Computed values

| compound | space group | system | theory | mean atomic volume [Å3/atom] | measured |
|---|---|---|---|---|---|
| BaAu2P4 | Fddd | at 6 GPa | PET-OMAD-S (machine-learned potential) | 19.7 | BaAu2P4 (Fddd) at ambient pressure: volume = 22.54 Å³/atom (293 K, diffraction) |
| CInNbZr | P-3m1, #164 | - | DFT (PBEsol) | 16.6 | - |
| Ag3Sr | R-3m, #166 | - | r2SCAN meta-GGA | 25.1 | - |
| Cd3Pd18Ta2Zn | I4mm, #107 | - | DFT (PBEsol) | 15.1 | - |